DFT results

formula	space group	case	functional	remark	result	observed
CsCl-type rubidium chloride	-	+3.6% [110] uniaxial strain, lateral dimensions fixed	LDA (VWN)	-	computed E_g^dir 4.575 eV	unstrained RbCl (rocksalt, Fm-3m): band gap = 8.2 eV (80 K, direct, Γ15(3/2)-Γ1 interband threshold, optical absorption)
orthorhombic SiSe2	Ibam	-0.75% biaxial strain in the (001) plane	rev-vdW-DF2	-	m_h* (harmonic average over directions) 1.163 m_e	-
α-iron	-	-	PBE	-	density of states within about 0.2 eV of the Fermi energy 0.956 states/eV per atom; Fermi-surface average of v_F 3.899 10⁵ m/s; spin polarisation near the Fermi level 44.99 %; max. atomic spin moment m_s 2.278 μB	ordered moment = 2.18 μB (for Fe, net of 3d and 4s parts, neutron diffraction)
M'-lutetium tantalate	-	ε_[010] = -1%, uniaxial	PBE	-	m_h* (harmonic average over directions) 1.873 m_e	-
HfZrN₂	P-3m1, trigonal	P-3m1 site ordering, fraction of unlike pairs = 12%	WC	-	density of states within about 0.4 eV of the Fermi energy 0.266 states/eV per atom	-
IrPtSi₂	Pmn2₁, orthorhombic	-	PBEsol	-	enthalpy of formation -0.79 eV atom⁻¹	-
BiSb₃Se₆	-	nanosheet, +2.25% equibiaxial in-plane strain	HSE06@PBE	-	conduction band minimum below the vacuum level 5.01 eV	-
α-aluminum arsenate	-	-	HSE06@PBE	-	computed E_g^dir 5.745 eV	-
magnesium gallate	I4/mmm, tetragonal	-	PBEsol	doubtful	density of states within about 0.2 eV of the Fermi energy 0.224 states/eV per atom	-
wurtzite SiGe	-	(10-10) biaxial strain, ε = +2.4%	Tersoff (force field)	without LO-TO splitting	top zone-centre optical mode 437 cm⁻¹	Si0.5Ge0.5 (diamond-type random alloy, Fd-3m): highest zone-centre phonon = 490 cm⁻¹ (film, 300 K, Raman scattering)
InAlO₃	R32, rhombohedral	ε_[0001] = +2.25%, uniaxial	PBEsol	-	CBM effective mass 0.26 m_e	-
La3Re2O10	C2/m	-0.75% biaxial strain in the (001) plane	PBE	-	spin polarisation near the Fermi level 8.35 %; max. atomic spin moment m_s 0.226 μB; E(ε) − E(0) 1.011 meV per atom; average in-plane stress (σ_xx + σ_yy)/2 (tensile > 0) -1.329 GPa	-
ScZnInO4	R3m	-0.8% uniaxial strain along [11-20]	PBEsol	-	cell length c 26.42 Å; density 5.483 g/cc; mean nearest-neighbor separation 2.023 Å; minimum first-shell coordination distance d_min of In 2.199 Å; first-shell In bond distance (max.) 2.240 Å; average strain perpendicular to the loading direction 0.298 %	-
ScAl₄BN₆	P3m1, trigonal	-	PBEsol	-	m_h* (harmonic average over directions) 1.082 m_e	-
ruthenium tetroxide	C2/c, monoclinic	P = 6 GPa	vdW-DF-C09	doubtful	m_h* (harmonic average over directions) 1.445 m_e	-
In3AuSn	Cm	-1.2% biaxial strain in the (001) plane	PBEsol	-	computed bandgap 0.00 eV	-
Mg₃Zr₂O₇	Cmc2₁, orthorhombic	using the Mg₃Ti₂O₇ cell parameters	HSEsol	-	computed E_g^dir 6.019 eV	-
LiBiHf₂O₆	P4/mmm, tetragonal	-	HSE03	-	computed bandgap 2.93 eV	-
HfTi2V2N5	R-3m	+1.6% uniaxial strain along [0001]	PBEsol	-	density of states within about 0.2 eV of the Fermi energy 0.494 states/eV per atom; E(ε) − E(0) 2.590 meV per atom; tension-positive uniaxial stress 5.766 GPa	-
In2TeN	Ama2	-	LDA	-	CBM effective mass 0.42 m_e	-
B2 AuMg	Pm-3m, cubic	-	PBE	-	volume per atom 18.0 Å^3/atom	volume = 17.31 Å³/atom (diffraction)
Ni₃AuCu₂Sn₂	Pm, monoclinic	(001) biaxial strain, ε = +2.4%	PBE	-	computed bandgap 0.00 eV	-
In₄Sn	C2/m, monoclinic	(001) biaxial strain, ε = +0.75%	PBE	-	cell length a 5.663 Å; cell parameter along the b axis 3.568 Å; cell length c 13.61 Å; density 6.980 g/cc; mean nearest-neighbor separation 3.297 Å; minimum first-shell coordination distance d_min of In 3.292 Å	-
Sr₂ZnBi₂	Ibam, orthorhombic	-	PBE	-	density 6.369 g/cc; mean nearest-neighbor separation 3.031 Å; cell length a 7.083 Å; cell parameter along the b axis 13.92 Å; cell length c 6.964 Å; mean distance between the strontium site and the 8 closest atoms 3.467 Å	-
ScInN2	R-3m	-	PBE	-	volume per atom 12.4 Å^3/atom	-
Ca₃Pt₃CdPb	R-3m, rhombohedral	-	r2SCAN	doubtful: it relaxed to a cell whose proportions differ from the given one's by over 8%	enthalpy of formation -0.34 eV atom⁻¹	-
Mo₃Se₅S	-	nanosheet, -0.75% equibiaxial in-plane strain	HSE06	-	computed bandgap 2.05 eV	-
Sn₅SSe₄	R-3m, rhombohedral	(0001) biaxial strain, ε = +0.5%	PBEsol	-	volume per atom 25.9 Å^3/atom	-
KCrO2	C2/m	-	PBE	-	volume per atom 12.2 Å^3/atom	KCrO2 (R-3m): volume = 11.97 Å³/atom (diffraction)
wurtzite gallium arsenide	-	ε_[11-20] = +1.2%, uniaxial	GFN1-xTB (tight binding)	-	lowest ω_opt(Γ) (< 0 if imaginary) 47.08 cm⁻¹	-
Pb₆SSe₅	P2/m, monoclinic	-	PBE	-	volume per atom 29.5 Å^3/atom	-
La2Rh2Li	P4/mbm	-	PBEsol	-	elastic stiffness constant C33 112.0 GPa; elastic stiffness constant C44 15.18 GPa; Voigt-Reuss-Hill Poisson ratio ν_VRH 0.395; longitudinal acoustic velocity (polycrystalline average) 3.468 km/s; transverse acoustic velocity v_T in polycrystalline form 1.445 km/s; Debye temperature Θ_D from the average sound velocity 173.4 K	-